First-principles data

| formula | symmetry | case | theory | remark | average volume per atom [A^3/atom] | observed |
|---|---|---|---|---|---|---|
| ScRhPd2 | P4/mmm | - | r²SCAN+rVV10 | - | 15.2 | - |
| AlGa2PO7 | Cm, No. 8 | - | LDA | - | 10.6 | - |
| Sc3FeO | Pm-3m, No. 221 | (111)-plane biaxial strain: -0.5% | r2SCAN | - | 16.4 | - |
| Cu3Au-type Mn3Ge | - | - | HSEsol | doubtful | 16.1 | - |
| NbAuAl2 | P4/mmm | -2% biaxial strain in the (100) plane | PBEsol | - | 15.6 | - |
| Al4NPAs2 | P-42m, No. 111 | (001)-plane biaxial strain: +2% | MS2 | - | 18.7 | - |
| ZrAuGa | F-43m | - | r2SCAN | - | 20.5 | - |
| Sr2CuAuO4 | P4/mmm, No. 123 | - | MACE-MPA-0 (machine-learned potential) | - | 15.7 | - |
| C15b MgLaNi4 | - | - | r²SCAN+rVV10 | - | 14.6 | - |
| InGaS2 | Cm, No. 8 | - | r²SCAN+rVV10 | - | 22.1 | - |
| Fe3Cu | I4/mmm, No. 139 | - | HSE06 | - | 12.5 | - |
| LaYCo | Immm | -0.8% uniaxial strain along [100] | r2SCAN | - | 26.0 | - |
| orthorhombic platinum silicide | Pnma, No. 62 | - | PET-OMAD-S (machine-learned potential) | - | 14.9 | volume = 14.95 Å³/atom (diffraction) |
| TaVCSi | P-3m1 | - | r2SCAN | - | 12.5 | - |
| InGaAl2N4 | Amm2, No. 38 | (001)-plane biaxial strain: -1% | MACE-MPA-0 (machine-learned potential) | - | 12.0 | - |
| boron nitride | Fmm2, No. 42 | external pressure of 1 GPa | rev-vdW-DF2 | - | 8.7 | BN (F-43m) at ambient pressure: volume = 5.91 Å³/atom (diffraction) |
| TaSnSi2CGe3 | Cm | - | HISS | - | 20.5 | - |
| gold | - | -0.75% uniaxial strain parallel to [111] | optB86b-vdW | doubtful: the k-mesh, or the interpolation on it, may be too coarse | 17.5 | unstrained Au (Fm-3m): volume = 16.96 Å³/atom (diffraction) |
| orthorhombic indium vanadate | - | (100)-plane biaxial strain: -1.5% | r2SCAN | - | 13.3 | unstrained InVO4 (Cmcm): volume = 13.53 Å³/atom (diffraction) |
| Sc4InN5 | Immm, No. 71 | - | PBEsol | - | 11.4 | - |
| WS | I41md | - | SCAN+rVV10 | - | 14.2 | - |
| BaPdCdGa | R3m | -1% uniaxial strain along [0001] | vdW-DF3-opt2 | - | 25.9 | - |
| Au2SnSb | R-3m, No. 166 | (11-20)-plane biaxial strain: +1.5% | r2SCAN | - | 23.3 | - |
| Sr3TaN3 | Cmcm | - | MACE-MPA-0 (machine-learned potential) | - | 19.8 | - |
| CuZn2GaTe4 | I-42m | -0.8% biaxial strain in the (100) plane | optB88-vdW | - | 28.6 | - |
| AlGa4N5 | I4/m | - | r2SCAN | - | 9.2 | - |
| L12 Ni3Ge | Pm-3m | -0.8% uniaxial strain along [111] | LDA | - | 10.7 | - |
| beta-Ga2O3 | C2/m | -3% biaxial strain in the (001) plane | PET-OMAD-S (machine-learned potential) | - | 10.2 | unstrained Ga2O3 (C2/m): volume = 10.44 Å³/atom (273 K, diffraction) |
| BaAgSn | P-6m2, No. 187 | - | LDA | - | 28.5 | - |
| TlGaSSe | C2/m | -1.5% uniaxial strain along [100] | SCAN+rVV10 | - | 25.0 | - |
| GaAl3P2Bi2 | R3m | -1.5% biaxial strain in the (0001) plane | SG4 | - | 24.9 | - |
| Si3GeSn2 | I-4m2 | +3% biaxial strain in the (001) plane | LDA | - | 25.6 | - |